First-principles data

compound & symmetry & case & functional & result & experimental value \\
\hline
HfSiTe & P4/nmm & - & r2SCAN+D4 & ρ_calc 8.24 g/cm^3; energy above the lowest-energy combination of other phases -18 meV atom⁻¹; DOS at the Fermi level 0.21 per eV per atom & density = 8.47 g/cm³ (calculated from lattice parameters) \\
ScNi & No. 221 & - & r2SCAN+rVV10 & E_form -0.46 eV atom⁻¹ & formation enthalpy = -89.3 kJ/mol (give or take 0.024, by direct synthesis calorimetry) \\
CrTiNbO₆ & No. 149 & wavelength: 193 & HSE06 with independent particles, at long wavelengths & long-wavelength refractive index (HSE06-IPA) 2.37; long-wavelength birefringence in the independent-particle approximation with HSE06 bands 0.031 & - \\
KPrS₂ & No. 166 & - & the Bethe-Salpeter equation (on r2SCAN's bands) & BSE binding energy of the lowest singlet exciton 0.427 eV; E(first bright exciton) − E(S1) 50 meV; splitting between the lowest singlet and the first non-dark singlet 50 meV; total oscillator strength per unit volume of the lowest-energy bright exciton 4.71 per nm³; f_osc (first bright exciton, optimal polarization) 7.1 per nm³; ΔEST 134.2 meV & - \\
TlGeO₃ & No. 221 & - & r2SCAN+rVV10 & E_form -1.20 eV atom⁻¹ & - \\
V₆CoAl & No. 200 & - & r2SCAN & magnetic moment per atom 0.00 μB/atom & - \\
RuSbAs & No. 14 & - & HSE06 & calculated bandgap energy 0.74 eV & - \\
LuHfPt2Sn2 & I-42d & (100) surface & r2SCAN & electron work function 4.23 eV & - \\
ordered LaAlTe₀.₅Se₂.₅ & No. 38 & - & r2SCAN+D4 & static dielectric constant 27.0 & - \\
Ba₂LaZnTe₂ & No. 164 & - & r2SCAN & E_form -1.28 eV atom⁻¹ & - \\
ordered Hg₀.₅Zn₀.₅Te & No. 122 & temperature: 300 & HSE06 & lattice thermal conductivity along the c axis at 300 K (BTE, HSE06) 1.69 W m⁻¹ K⁻¹ & - \\
B5As4P & I-4 & - & r2SCAN & elastic shear modulus 144 GPa; Young's modulus (Y) 325 GPa & - \\
rutile titanium(IV) oxide & - & - & r2SCAN & ρ_calc 4.25 g/cm^3; energy above the lowest-energy combination of other phases 14 meV atom⁻¹; atomization energy per atom 6.76 eV atom⁻¹ & density = 4.2 g/cm³ (rutile, specific gravity), cohesive energy = 6.6 eV per atom (rutile) \\
RbSrFe4P4 & P4/mmm & - & Meep, on r2SCAN & wire-grid extinction ratio (ER) at λ = 365 nm 16.2 dB; transmittance of the wire-grid polariser at a wavelength of 365 nm 63 % & - \\
MgTe₉ & No. 5 & - & r2SCAN+rVV10 & calculated bandgap energy 0.81 eV & - \\
In6Te5 & R-3m & - & r2SCAN+rVV10 & elastic shear modulus 13 GPa; Young's modulus (Y) 34 GPa & - \\